(NH4)3Zr2(SO4)F9·2H2O (C2/m): calculated and measured properties

Volume. In the lab it is 9.04 Å³/atom (diffraction). Calculations give 8.7 Å³/atom with r²SCAN+rVV10.